DFT results

## tetragonal Cu<sub>2</sub>Sc<sub>2</sub>O<sub>2</sub>SeS in P4mm, tetragonal
DFT-r2SCAN results
magnetization M: 0.00 Bohr magnetons per atom

## PdScTe in F-43m
DFT-r2SCAN results
magnetization M: 0.00 Bohr magnetons per atom

## rhombohedral Ba<sub>8</sub>Bi<sub>7</sub>NiO<sub>24</sub> in R-3, rhombohedral
DFT-r2SCAN results
volume per atom: 15.8 Å³ per atom

## cubic NbWTc<sub>2</sub>(100) in Fm-3m, cubic
DFT-r2SCAN results
surface energy per unit area: 3.06 J/m^2

## tetragonal MgIr<sub>8</sub>Al<sub>7</sub> in P4/mmm, tetragonal
the Boltzmann equation for a metal (r²SCAN, scaled by Ziman's formula, with PBEsol's spin-orbit correction) results
ρ<sub>ph</sub>(77 K) from Ziman's formula (r2SCAN, with any SOC correction): 0.27 μΩ cm

## orthorhombic Cu<sub>2</sub>Ta<sub>4</sub>O<sub>11</sub> in Ama2, orthorhombic
DFT-r2SCAN results
bulk modulus K: 198 GPa

## tetragonal Zn<sub>4</sub>Sb<sub>2</sub>Te<sub>3</sub> in P-4, tetragonal
r²SCAN+rVV10 results
magnetization M: 0.00 Bohr magnetons per atom

## trigonal Cs<sub>2</sub>Ag<sub>3</sub> in P-3m1, trigonal, spin-orbit: if heavy
linear response in r²SCAN results
electron-phonon mass enhancement parameter λ at the r2SCAN level, after any spin-orbit coupling correction: 0.54

## DyZnGa in P63mc
phonons alone in PBEsol, at 300 K results
electron MFP at 300 K: 24.1 nm

## Mg3BeS4 in R3m
DFT-HSE06 results
lattice thermal conductivity along the a axis at 300 K from the Boltzmann transport equation with HSE06: 2.38 W/m·K
phononic thermal conductivity κ<sub>ph</sub> parallel to the crystallographic b axis at 300 K from the BTE at the HSE06 level: 2.38 W/m·K
lattice part of the thermal conductivity parallel to c at 300 K (Boltzmann transport theory, HSE06 hybrid DFT): 2.49 W/m·K
thermal-conductivity-weighted median phonon mean free path at 300 K from HSE06 BTE calculations: 7.6 nm
isotopically pure mean κ<sub>L</sub> at 300 K (HSE06, BTE): 2.43 W/m·K
proportion of heat-carrying phonon scattering due to 4-phonon interactions at 300 K (Peierls-Boltzmann equation, HSE06 hybrid functional): 18.9 %

## C14 ScOs<sub>2</sub>
DFT-r2SCAN results
ρ(300 K): 61.9 μΩ cm

## orthorhombic Na<sub>3</sub>P in Pmmn, orthorhombic
DFT-r2SCAN results
computed electronic band gap: 1.10 eV

## orthorhombic ordered SnSb<sub>0.5</sub>As<sub>1.5</sub>(010) in Immm, orthorhombic
DFT (LDA) results
E<sub>vac</sub> − E<sub>F</sub>: 4.41 eV

## orthorhombic VMn<sub>2</sub>Co<sub>3</sub>Ge<sub>3</sub>(131) in Amm2, orthorhombic
DFT-r2SCAN results
surface energy per unit area: 1.55 J/m^2

## CuBe4O5 in P-4m2
r²SCAN+U results
largest local moment: 0.64 Bohr magnetons
spontaneous magnetization: 0.00 T
energy of the lowest non-ferromagnetic order relative to the ferromagnetic state: -23 meV per magnetic atom

## tetragonal VO<sub>2</sub> in I4/m, tetragonal
r²SCAN+U results
volume per atom: 11.3 Å³ per atom
expt.: VO2 (P21/c): volume 9.79 Å³/atom (diffraction)

## triclinic Mo<sub>8</sub>O<sub>15</sub>N in P1, triclinic
DFT-r2SCAN results
minimum plasma frequency over all directions: 2.01 eV
free-carrier plasma frequency along the direction where it is highest: 2.78 eV
plasma frequency along the a axis: 2.01 eV
plasma frequency for light polarized along b: 2.44 eV
c-axis plasma frequency: 2.61 eV
root-mean-square Fermi speed ⟨v_F²⟩^(1/2): 2.98 10⁵ m/s

## K2PrSbS4 in C2
DFT-r2SCAN results
volume per atom: 27.7 Å³ per atom

## trigonal AgScSe<sub>2</sub> in P-3m1, trigonal
AMSET without the carriers' screening of phonons (r²SCAN's bands fitted to HSE06's, with spin-orbit coupling) results
p-type carrier mobility at 300 K computed with AMSET: 98 cm²/Vs
p-type PF_max (AMSET, 300 K): 2.9 μW/(cm K²)
AMSET-predicted Seebeck coefficient α at n<sub>h</sub> = 10¹⁹ cm⁻³ and T = 300 K: 160 μV K⁻¹
figure of merit zT at 300 K and optimal hole doping, using an assumed value of κ<sub>l</sub>: 0.08
AMSET hole mobility along the second-best axis at 300 K: 123 cm²/Vs
hole POP scattering rate at 300 K (undoped crystal): 53.6 per ps

## cubic BaSrMn<sub>2</sub>O<sub>6</sub> in Fm-3m, cubic
HSE06, on the structure from r²SCAN+U results
electronic dielectric constant: 7.94

## rhombohedral SrTiO<sub>3</sub>(11-23) in R3c, rhombohedral
DFT-r2SCAN results
surface energy per unit area: 1.25 J/m^2

## rhombohedral NaSiB<sub>3</sub> in R-3m, rhombohedral
r²SCAN+rVV10 results
shear modulus μ: 74 GPa
modulus of elasticity: 182 GPa

## trigonal CaAl<sub>2</sub>Ge<sub>2</sub>As<sub>4</sub> in P-3m1, trigonal
DFT-HSE06 results
computed minimum direct band gap: 0.86 eV
calculated density: 4.09 g/cm^3

## Zn3BeSe4 in I-42m, temperature: 300
DFT-r2SCAN results
maximum directional lattice thermal conductivity at 300 K from the Boltzmann transport equation with r2SCAN: 15.48 W/m·K
r2SCAN-BTE orientationally averaged lattice thermal conductivity at 300 K in the isotopically pure limit: 16.23 W/m·K
four-phonon scattering fraction for heat-carrying modes at 300 K from the Boltzmann transport equation with r2SCAN: 12.7 %
phonon mean free path at 50% cumulative lattice thermal conductivity at 300 K (BTE, r2SCAN): 159.6 nm
r2SCAN-BTE κ<sub>l</sub> ∥ a at 300 K: 15.48 W/m·K
component of the lattice thermal conductivity tensor along b at 300 K (DFT-r2SCAN, BTE): 15.48 W/m·K